orthorhombic LaInO3, -0.75% strain applied along the [100] axis; DFT (PBEsol); V/N: 14 Å^3/atom; vs experiment: unstrained LaInO3 (Pnma): volume = 13.97 Å³/atom (295 K, diffraction)
RuNi8 (space group I4/mmm, tetragonal); r2SCAN meta-GGA; enthalpy of formation: 0.0 eV/atom
orthorhombic SnS (space group Pnma, orthorhombic), +1.2% (010) biaxial strain; r2SCAN meta-GGA; longest S bond length in the first coordination shell: 2.639 Å
LiOsF6 (space group R-3, rhombohedral); PET-OMat-S (machine-learned potential) (remark: without LO-TO splitting); highest phonon wavenumber at q = 0 (without LO–TO splitting): 657 cm-1
ordered Hf0.5Zr0.5S2 (space group P2/m, monoclinic), -2% strain applied along the [010] axis; SevenNet-0+D3(BJ) (machine-learned potential); strain energy: 3.031 meV per atom; longitudinal stress in uniaxial tension (+) or compression (−): -2.251 GPa
TiTaSe (space group P4/nmm, tetragonal); rVV10; V/N: 19 Å^3/atom
LaSrMgIn (space group F-43m); PET-OMat-S (machine-learned potential); lowest optical-branch frequency at the BZ center (negative for an imaginary mode): 81.24 cm-1
Sc3Rh2Pt (space group P4/mmm, tetragonal); DFT (PBEsol); directionally averaged bare plasma frequency: 5.315 eV; ab-plane unscreened plasma frequency: 4.836 eV; free-carrier plasma energy in the c direction: 6.162 eV; directionally averaged resistivity–mean free path product: 11.08 10⁻¹⁶ Ω m²; basal-plane ρλ: 12.95 10⁻¹⁶ Ω m²; product of resistivity and electron mean free path along the c direction: 8.607 10⁻¹⁶ Ω m²
CoPS4 (space group C2/m); DFT-LDA; calculated min. direct gap: 1.034 eV
Hf4N (space group Pm-3m); HSE06 hybrid DFT (remark: doubtful: it includes the strain energy of another functional's geometry); enthalpy of formation: -0.7 eV/atom
MgAuPtAl (space group F-43m, cubic), cell parameters taken from MgRhPtAl; DFT (PBEsol); electron-phonon resistivity at 300 K: 6 μΩ·cm
W5Ti3 (space group Pm, monoclinic); DFT (PBEsol); DOS near EF (about ±0.2 eV): 1.004 states/eV per atom; shear modulus (VRH average): 69.52 GPa; polycrystalline Young's modulus (Hill): 189.7 GPa; Poisson's ratio from the Hill-averaged bulk and shear moduli: 0.364; longitudinal wave velocity of the polycrystalline aggregate: 4.846 km/s; transverse acoustic velocity vT in polycrystalline form: 2.238 km/s
ZnSiN2 (space group R3m, rhombohedral), at 6 gigapascals; DFT (PBEsol) (remark: without LO-TO splitting); highest phonon wavenumber at q = 0 (without LO–TO splitting): 1026 cm-1
CoAgTe4 (space group P2/m, monoclinic), at 0.5 gigapascals; HSE06 hybrid DFT; calculated bandgap: 0.0 eV
CaPtPb2O6 (space group Cmmm), +4.5% uniaxial strain along [100]; r2SCAN meta-GGA; longest Pt bond length in the first coordination shell: 2.003 Å; mean transverse normal strain: -1.319 %
RbBrF6 (space group R-3m, rhombohedral); r2SCAN meta-GGA (remark: without LO-TO splitting); highest phonon wavenumber at q = 0 (without LO–TO splitting): 563 cm-1; vs experiment: RbBrF6 (R-3): highest zone-centre phonon = 564 cm⁻¹ (powder, Raman spectroscopy at room temperature)